At the r2SCAN+U level, MgHfV2O6 (P1) shows an energy above hull of 71 meV/atom, a density of 6.18 g/cm³ and a formation energy with spin-orbit coupling of -2.989 eV/atom.

At the hybrid DFT (HSE06) level, Bi2OS2 (Ibam) shows a theoretical band gap of 1.92 eV. Experiment gives Bi2OS2 (tetragonal layered, CeOBiS2 type, P4/nmm) a band gap of 0.99 eV (powder, diffuse reflectance).

At the DFT (r2SCAN) level, VRhPd (I4mm) shows a shear modulus of 83.1 GPa, a Young's modulus of 219 GPa, a Poisson ratio of 0.32, a density of 10.3 g/cm³, a hydrostatic bulk modulus of 200 GPa and a universal anisotropy index of 0.90.

At the DFT (r2SCAN) level, Na3Tl(TeO3)2 (P-3) shows a hole mass (in the ab plane) of 3.3 m_e and a hole mass (along c) of 2.5 m_e.

According to DFT (r2SCAN), VCr2B6 (P6/mmm) has an absorption of a small sphere in water (400 to 700 nm) of 16 μm²/μm³ and an absorption of a small sphere in water (700 to 1350 nm) of 4.2 μm²/μm³.

At the r2SCAN shifted to the HSE06 gap with spin–orbit coupling level, Na2CaPbBr6 (R3) shows a refractive index at long wavelengths of 1.90, an electronic permittivity of 3.59, a refractive index at 589 nm of 1.97, a birefringence at long wavelengths of 0.014, a birefringence at 589 nm of 0.016 and a Abbe number of 17.

According to r2SCAN+rVV10, C14H13NOS (P21) has a quadrupole coupling size (N) of 3.93 MHz, a highest NQR line (N) of 2.97 MHz, a field gradient Vzz (S) of 15.9 ×10²¹ V/m², a field gradient's asymmetry (S) of 0.46, a quadrupole coupling size (S) of 26.6 MHz and a highest NQR line (S) of 13.8 MHz.

According to DFT (r2SCAN), RuCuZn2 (Fm-3m) has an interband ε2 (3 eV) of 10 and an interband ε2 (5 eV) of 7.2.

According to r2SCAN+U, Ni2Co3O8 (P-1) has an elastic constant (C24) of -27.7 GPa, an elastic constant (C25) of -6.0 GPa, an elastic constant (C26) of -33.4 GPa, an elastic constant (C34) of -47.7 GPa, an elastic constant (C35) of -18.4 GPa and an elastic constant (C36) of -6.8 GPa.

At the r2SCAN with spin–orbit coupling level, LiTlSeO4 (P63) shows a valence spin splitting of 0.00 meV, a conduction spin splitting of 0.00 meV and a conduction spin splitting coefficient α of 0.11 eV Å.

At the hybrid DFT (HSE06) level, Tl2PaTaO8 (Cmmm) shows a theoretical least direct gap of 3.05 eV, a theoretical band gap with spin-orbit coupling of 2.92 eV and a theoretical least direct gap with spin-orbit coupling of 2.92 eV.

At the DFT (r2SCAN) level, Na3LiPt2O6 (C2/m) shows a volume of 10.7 Å³/atom.